Computed values

| crystal | space group | system | method | remark | volume [Å³ per atom] | measured |
|---|---|---|---|---|---|---|
| ordered W0.5Mo0.5Se2 | Pmma, no. 51 | - | PET-OMAD-S+D3(BJ) (machine-learned potential) | - | 18.7 | - |
| Fe3PtB4 | Imm2 | - | r2SCAN | doubtful | 8.9 | - |
| MnFe2 | P-3m1 | - | PBEsol | - | 10.7 | - |
| NaSbCl2I2 | P3m1, no. 156 | under 3 GPa pressure | PBE+D3(BJ) | - | 26.8 | - |
| monoclinic ZnWO4 | - | +0.75% strain applied along the [100] axis | PBEsol | - | 11.0 | unstrained ZnWO4 (P2/c): volume 11.03 Å³/atom (diffraction) |
| zirconium tantalum tungsten carbide ZrTaWC3 | P-3m1, no. 164 | ordered P-3m1 structure with 33% unlike-atom pairs | PET-MAD-S 1.6 (machine-learned potential) | - | 11.4 | - |
| iridium platinum nickel silicide IrPtNi2Si4 | Pm, no. 6 | (100) in-plane biaxial strain of +1% | PBE | - | 13.8 | - |
| rock-salt YN | - | -4.5% strain applied along the [110] axis | MACE-MPA-0 (machine-learned potential) | - | 14.4 | unstrained YN (Fm-3m): volume 14.50 Å³/atom (diffraction) |